Computed values

r2SCAN+rVV10 gives BaCaAuTe3 [Cmcm] an electronic density of states N(EF) with SO coupling of 0.52 per eV per atom.

r2SCAN meta-GGA gives Y2Pt8Sb [Amm2] a shortest Pt–Sb distance of 2.42 angstrom, a shortest Pt–Pt bond length of 2.64 angstrom and a shortest Y–Pt distance of 2.88 angstrom.

r2SCAN meta-GGA gives orthorhombic AlZn₂AcSi [No. 44] a bare plasma frequency ωpl of 3.42 eV, a root mean square (RMS) electron velocity on the Fermi surface of 6.20 ×10⁵ m/s, a ρλ of 27.6 ×10⁻¹⁶ Ω m², a minimum plasma frequency of 2.38 eV, a maximum plasma energy ħω_p of 3.92 eV and a resistivity–mean free path product along the best axis of 21.6 ×10⁻¹⁶ Ω m².

r2SCAN meta-GGA predicts that monoclinic Ag₂As₂O₇ [No. 12] has an average Ag Bader charge of 1.13 e, an average As Bader charge of 2.85 e and an average O Bader charge of -1.14 e.

r2SCAN meta-GGA gives orthorhombic AlCsGeO₄ [No. 44] a Cs 5p PDOS per atom integrated over occupied states of 5.9, a normalized first moment of the occupied Cs 5p projected density of states about the VBM of -6.16 eV, an Al 3p PDOS per atom integrated over occupied states of 0.7, a normalized first moment of the occupied Al 3p projected density of states about the VBM of -2.97 eV, a Ge 4s PDOS per atom integrated over occupied states of 0.5 and a normalized first moment of the occupied Ge 4s projected density of states about the VBM of -7.28 eV.

r2SCAN+U+rVV10 gives trigonal NiMnO₂H₂Cl₂ [No. 156] a μ_Ni of 1.70 Bohr magnetons.

As measured, Mg3Sb2 (P-3m1) has a shear modulus of 15.7 GPa (resonant ultrasound spectroscopy), a Young's modulus of 41 GPa (approximate value), a density of 4.09 g/cm³ and a bulk modulus of 36.4 GPa (resonant ultrasound spectroscopy). r2SCAN+rVV10 predicts that anti-La2O3-type Mg₃Sb₂ has a G-modulus of 20.7 GPa, a Young's modulus of 54.2 GPa, a Poisson's ratio ν of 0.31, a density of 4.05 g/cm^3, a bulk modulus −V(∂P/∂V) of 47.2 GPa and a universal elastic anisotropy index of 1.0.

HSE06 hybrid DFT predicts that LaPd2Au3 [Imm2] has a theoretical band gap with SOC of 0.00 eV.